Computed values

Calculations on La3SbBiAs in C2/c, No. 15 (at 0.5 gigapascals) with GAM yield a mean atomic volume of 35.2 Å3/atom. Calculations on BaMnSO in P21/m with r²SCAN+rVV10 yield a mean atomic volume of 19.8 Å3/atom. With r²SCAN+D4, we obtain for InGaZnO4 in R3m, No. 160 (+2% (0001) biaxial strain) a mean atomic volume of 11.9 Å3/atom. Calculations on PbNbNO2 in I4cm, No. 108 with optB88-vdW yield a mean atomic volume of 14.1 Å3/atom. Calculations on Ba2SrLa3Ca6 in I4mm, No. 107 with r²SCAN+rVV10+SOC yield a mean atomic volume of 45.1 Å3/atom. With LAK, we obtain for alpha-Sn in Fd-3m, No. 227 (+0.5% (110) biaxial strain) a mean atomic volume of 38.3 Å3/atom. In experiments on unstrained Sn (Fd-3m), the volume is 34.19 Å³/atom (diffraction). Calculations on BaCrNiAs2 in I-4m2, No. 119 with SevenNet-l3i5 (machine-learned potential) yield a mean atomic volume of 21.1 Å3/atom. Calculations on AlBiTe2 in C2/c, No. 15 with optB88-vdW yield a mean atomic volume of 32.6 Å3/atom. Calculations on Si4Ge3Sn in P3m1, No. 156 with r2SCAN yield a mean atomic volume of 22.8 Å3/atom. With HSE06, we obtain for Au3Ag in Pmm2, No. 25 a mean atomic volume of 17.6 Å3/atom. With r2SCAN, we obtain for HgSnAs2 in I-42d, No. 122 a mean atomic volume of 28.5 Å3/atom. With PET-MAD-S 1.6 (machine-learned potential), we obtain for SrO2 in Cmcm, No. 63 (uniaxially strained by +0.75% along [001]) (remark: doubtful: it relaxed to a cell whose proportions differ from the given one's by over 8%) a mean atomic volume of 17.2 Å3/atom. As measured, unstrained SrO2 (I4/mmm) has a volume of 13.76 Å³/atom (diffraction). Calculations on Ba2As in I4/mmm (+3% biaxial strain in the (100) plane) with HSE03 yield a mean atomic volume of 40.0 Å3/atom. Experiment gives unstrained Ba2As (I4/mmm) a volume of 38.07 Å³/atom (diffraction). Calculations on Rb2PoBr6 in I4/m with LAK yield a mean atomic volume of 36.3 Å3/atom. Calculations on PdAu2In in F-43m, No. 216 with PBEsol yield a mean atomic volume of 17.1 Å3/atom. With HSEsol+SOC, we obtain for Y4HfZrN6 in C2/m, No. 12 a mean atomic volume of 13.1 Å3/atom. Calculations on In3GaSe2S2 in Cm, No. 8 (at 1.5 gigapascals) with LDA yield a mean atomic volume of 21.9 Å3/atom. With PBEsol, we obtain for MgTiPtIr in F-43m, No. 216 a mean atomic volume of 14.9 Å3/atom. Calculations on Ba2La2AsP in Imma, No. 74 with r2SCAN yield a mean atomic volume of 32.7 Å3/atom. With vdW-DF3-opt2, we obtain for PNO in Cc, No. 9 (+2% (001) biaxial strain) a mean atomic volume of 12.8 Å3/atom. Calculations on TiAgAl in P63/mmc, No. 194 with EAM (force field) (remark: doubtful: it relaxed to a cell whose proportions differ from the given one's by over 8%) yield a mean atomic volume of 18.0 Å3/atom. With HSEsol, we obtain for CrHfAs2 in P-3m1, No. 164 (-1% (0001) biaxial strain) a mean atomic volume of 17.8 Å3/atom. With r2SCAN, we obtain for Ca2PdAuP2 in Amm2, No. 38 a mean atomic volume of 20.4 Å3/atom. With PBE0, we obtain for TaNb3As4O4 in Cm, No. 8 a mean atomic volume of 19.9 Å3/atom. Calculations on AlBr2I in P-1, No. 2 (at 2 gigapascals) with HSE06+D3 yield a mean atomic volume of 31.7 Å3/atom. With TPSS, we obtain for TiAl in Pmma, No. 51 a mean atomic volume of 15.9 Å3/atom. Calculations on In5P3Sb2 in R3m, No. 160 with r2SCAN yield a mean atomic volume of 29.4 Å3/atom. Calculations on hexagonal close-packed Pt with LDA yield a mean atomic volume of 14.9 Å3/atom. When Pt (Fm-3m) is measured, the volume is 15.09 Å³/atom (diffraction). With PBEsol, we obtain for MgGd3O in Pm-3m, No. 221 (remark: not the ground state) a mean atomic volume of 22.4 Å3/atom. With MACE-MPA-0 (machine-learned potential), we obtain for AuGaTe2 in I-42d (+1.2% uniaxial strain along [110]) a mean atomic volume of 31.3 Å3/atom. With PBEsol, we obtain for Sc2Ge2Te7 in C2/m a mean atomic volume of 33.2 Å3/atom. With PBEsol, we obtain for Au3Ag2Sn in R32, No. 155 a mean atomic volume of 17.7 Å3/atom.